First-principles data

RhAsTe (space group No. 198) by r²SCAN => net spin moment 0.00 μ_B/atom
ZnNH3I (space group No. 12) by HSE06+D3 => calculated energy band gap 3.24 eV
LaBi (space group Fm-3m) by PBEsol => Allen–Dynes logarithmic average frequency 10.5 meV, product λ⟨ω²⟩ of EPC constant and mean square phonon frequency 12 meV²
chlorine(IV) oxide (ClO2) (space group No. 2) by r²SCAN+rVV10 => mean atomic volume 15.2 Å3/atom
boron nitride (BN) (space group No. 186) by optB86b-vdW => mean atomic volume 8.9 Å3/atom; vs experiment: BN (F-43m): volume = 5.91 Å³/atom (diffraction)
BiTlF4 (space group No. 71) by HSE06 => calculated minimum vertical gap between the valence and conduction bands 4.79 eV
PtMg2Li (space group No. 225) by r²SCAN => net spin moment 0.00 μ_B/atom
LiAlC2N4 (space group No. 15) by r²SCAN (remark: without LO-TO splitting) => highest-frequency Γ mode without LO–TO splitting 2175 1/cm
chromium thiochloride (CrSCl) (space group No. 109) by HSE06 => calculated minimum vertical gap between the valence and conduction bands 2.77 eV
cubic Laves phase Pt2La by r²SCAN+rVV10 => ρ 14.88 g/cc, decomposition energy (negative if stable) -10 meV atom⁻¹, E_coh 6.64 eV/atom, electronic density of states at the Fermi level N(E_F) 0.31 per eV per atom
orthorhombic lithium aluminum hexafluoride by r²SCAN => electronic dielectric constant 1.94
1T-Sc2CCl2, temperature: 600, doping: 21 by a relaxation time of 10 fs in r²SCAN with spin-orbit coupling => n-type PF_max (600 K, τ = 10 fs) 46.1 μW/(cm K²), p-type PF_max (600 K, τ = 10 fs) 30.3 μW/(cm K²)
GaSeCl (space group Pnnm) by r²SCAN+rVV10 => net spin moment 0.00 μ_B/atom
BeO (space group Pbam), carriers: holes by PBEsol, with the gap widened to HSE06's => ion-clamped dielectric constant (E_g increased to the HSE06 value) 2.8, static dielectric constant with the band gap corrected to the HSE06 value 6.9
Bi2ReZr3Hf3 (space group No. 189) by r²SCAN => formation energy from the elements -0.33 eV/atom
TaTi2Ge2 (space group No. 127) by r²SCAN => mean atomic volume 16.0 Å3/atom